With r2SCAN, we obtain for barium calcium tungstate in No. 225 a theoretical density of 6.65 g/cm³, an energy above the convex hull of competing phases of -67 meV atom⁻¹ and a cohesive energy of 6.19 eV/atom.
Calculations on the (0001) surface of PrIrBr in P-3m1 with r2SCAN+rVV10 yield a surface energy per unit area of 0.11 J/m^2.
Calculations on Bi2CdTiO6 in No. 146 with the study of doping limits (r2SCAN, against HSE06's band edges) yield a depth of the n-type pinning level below the bottom of the conduction band of 1.59 eV and a p-type doping limit above the VBM of 1.44 eV.
With r2SCAN, we obtain for He(i) in pyrochlore Cd2Ru2O7 a single-atom helium binding energy in the host of -1.13 eV, a volume change on inserting one He atom of 2.8 Å^3 and a change in total magnetization of the cell upon insertion of one He atom of 0.00 μ_B.
With HSE06, we obtain for B1 calcium polonide a theoretical smallest direct band-gap energy Eg,dir of 2.48 eV.
With the study of adsorption in HSE06 (starting from r2SCAN's structures), we obtain for TiNb4Mo3(001) in No. 47 an E_ads of CO (HSE06) of -3.432 eV.
With HSE06, we obtain for double perovskite lanthanum zinc titanate a ΔEf of -3.12 eV/atom.
With r2SCAN, we obtain for Br(i) in Gd3Ga5O12 garnet a volume change on inserting one Br atom of 30.8 Å^3 and a change in total magnetization of the cell upon insertion of one Br atom of 1 μ_B.
With HSE06, we obtain for Ti2SnO6 in No. 162 a theoretical smallest direct band-gap energy Eg,dir of 3.96 eV.
Calculations on Hf5Ag3N in P63/mcm (no spin) with r2SCAN yield a ΔEf of -0.38 eV/atom.
Calculations on K2Th2Se5(100) in No. 64 with r2SCAN+rVV10 yield a surface energy per unit area of 0.31 J/m^2.
With r2SCAN, we obtain for ScMg2Pt in No. 63 a theoretical density of 6.00 g/cm³, an energy above the convex hull of competing phases of 19 meV atom⁻¹, a cohesive energy of 3.98 eV/atom and a DOS at the Fermi level of 0.50 per eV per atom.
With r2SCAN, we obtain for Mg(i) in Sr6Cu3N5 in No. 105 a change in total magnetization of the cell upon insertion of one Mg atom of 0.00 μ_B.
With r2SCAN, we obtain for L21 Pd2ZrSn a theoretical density of 9.80 g/cm³, an energy above the convex hull of competing phases of 47 meV atom⁻¹, a cohesive energy of 5.04 eV/atom and a DOS at the Fermi level of 0.41 per eV per atom.
With the study of doping limits (r2SCAN, against HSE06's band edges), we obtain for Ag2GaAlO4 in No. 164 a depth of the n-type pinning level below the bottom of the conduction band of 0.13 eV and a p-type doping limit above the VBM of -0.41 eV.
With r2SCAN, we obtain for ScMnPt2 in Pmmm a shear modulus μ of 52 GPa and an E-modulus of 140 GPa.
With r2SCAN, we obtain for CoAl2(311) in No. 225 (treated as non-magnetic) an E_vac − EF of 4.30 eV.
Calculations on CrAl6 in No. 63 with r2SCAN yield a total magnetic moment per atom of 0.00 μ_B/atom.
With r2SCAN+D4, we obtain for diiodine hexaoxide in No. 2 a theoretical density of 5.36 g/cm³ and an energy above the convex hull of competing phases of 116 meV atom⁻¹.
With r2SCAN, we obtain for monoclinic YAM a bulk modulus K of 143 GPa.
With r2SCANh, we obtain for barium metaniobate in No. 51 a ΔEf of -3.10 eV/atom.
Calculations on TiCuGe in No. 62 with r2SCAN yield a theoretical density of 7.09 g/cm³, an energy above the convex hull of competing phases of 22 meV atom⁻¹, a cohesive energy of 4.61 eV/atom and a DOS at the Fermi level of 0.59 per eV per atom.
Calculations on TlHg3Se2 in No. 12 with r2SCAN+rVV10, harmonic yield a frequency of the lowest-lying optic mode at the Brillouin-zone centre (r²SCAN, imaginary taken as negative) of 14 1/cm, a maximum Γ-point phonon frequency ω_max (r²SCAN, no non-analytic term correction) of 174 1/cm, a softest cell-doubling zone-boundary phonon in r2SCAN (imaginary frequencies given as negative) of -8 1/cm, a frequency of the most unstable phonon mode from r2SCAN (negative, or 0 if all modes are stable) of -8 1/cm and a highest phonon frequency calculated with r2SCAN of 176 1/cm.
Calculations on the (30-32) surface of Mg6GaGe2 in P-62m with r2SCAN yield a surface energy per unit area of 0.81 J/m^2.
With r2SCAN+rVV10, we obtain for olivine-type Mn2SiS4 in Pnma an elongation of the equilibrium crystal shape of 1.09, a flatness of the Wulff polyhedron of 1.275, a percentage area of the main crystallographic form in the equilibrium habit of 32 %, a Wulff-shape surface energy Σγ_hkl A_hkl/ΣA_hkl of 0.60 J/m^2, an energy of formation for a particle 5 nanometres in size of -0.881 eV/atom and a sphericity Ψ of the equilibrium particle shape of 0.92.
With derived from a search for surface states (r2SCAN), we obtain for β-strontium cyanamide a semi-local surface gap normalised to the bulk value, Eg,surf/Eg,bulk of 94 %.
Calculations on lanarkite (monobasic lead sulfate) with r2SCAN yield a ΔEf of -1.52 eV/atom. Experiment gives it a formation enthalpy of -1182 kJ/mol (298 K).
Calculations on LuBi12Sc11O48 in No. 5 with r2SCANh yield an average volume per atom of 12.6 Å³ per atom.
Calculations on strontium pyrotantalate in No. 63 with r2SCAN yield an average volume per atom of 14.0 Å³ per atom. When Sr2Ta2O7 (Cmc21) is measured, the volume is 13.84 Å³/atom (diffraction).
With HSE06, we obtain for BGGS in No. 1 a theoretical smallest direct band-gap energy Eg,dir of 3.91 eV and a theoretical band gap in the presence of spin-orbit coupling of 3.83 eV. Measurements on BaGa2GeS6 (R3) find a band gap of 3.37 eV. Measurements on BaGa2GeS6 (trigonal, R3) find a band gap of 3.26 eV.
With RPBE, we obtain for In2BiTe(10-14) in No. 166 a surface energy per unit area of 0.10 J/m^2.
Calculations on HgZn2Te3 in No. 9 with r2SCAN+rVV10 yield a theoretical density of 6.57 g/cm³, an energy above the convex hull of competing phases of 4 meV atom⁻¹ and a cohesive energy of 2.34 eV/atom.